[hybrid DFT (HSE06)] AlLi2O2F (space group No. 164): computed band gap = 8.79 eV
[DFT (r2SCAN)] Ag3Ru3MoTa (space group No. 187): computed band gap = 0.00 eV
[r2SCAN50] Ni2Rb3CsO4 (space group No. 38): computed band gap = 7.41 eV
[evGW@r2SCAN] TiZr2HfO8 (space group No. 111), -0.5% equibiaxial strain in (100): computed band gap = 6.20 eV
[DFT (LDA)] zinc-blende CdTe (space group No. 216), -2% equibiaxial strain in (110): computed band gap = 0.65 eV [measured: unstrained CdTe (zinc blende, F-43m): band gap 1.5 eV]
[GW (G0W0@HSE06)] tetradymite-type Sb2SeTe2: computed band gap = 0.38 eV [measured: band gap 0.34 eV (296 K, optical transmission)]
[hybrid DFT (HSE06)] CaCdSi (space group P4/nmm), on the lattice of CaMgSi: computed band gap = 0.00 eV
[hybrid DFT (HSE06)] PtSiS (space group Pca21): computed band gap = 1.80 eV